Computed values

Q: What does r2SCAN, harmonic give for La7Y24GaO48 in R-3 (element: Ga)?
A: The lowest Γ-point optical phonon frequency (r2SCAN, negative if imaginary) is 68 cm-1, the highest zone-centre mode frequency from r²SCAN, neglecting LO–TO splitting is 599 cm-1, the r2SCAN frequency of the softest cell-doubling mode (imaginary shown as negative) is 52 cm-1, the largest imaginary phonon frequency (r2SCAN, given as negative, 0 if none) is 0 cm-1, the highest lattice vibrational frequency from the r2SCAN meta-GGA is 609 cm-1 and the mean vibrational frequency from the r²SCAN functional is 303 cm-1.

As measured, Cd0.2Zn0.8Se (alloy, zincblende, F-43m) has a band gap of 2.37 eV (film, 300 K, spectroscopic ellipsometry).
Q: What does DD-r2SCANH with spin-orbit coupling give for ordered Cd0.2Zn0.8Se in I-4?
A: The computed bandgap energy is 2.48 eV.

Q: What does HSE06 give for BaMg2P2 in P-3m1?
A: The computed smallest valence-to-conduction band separation at the same k-point is 2.49 eV and the computed band gap including spin-orbit coupling is 1.76 eV.

Q: What does HSE06 give for Pb2CoWO6 in C2/m?
A: The computed smallest valence-to-conduction band separation at the same k-point is 3.17 eV.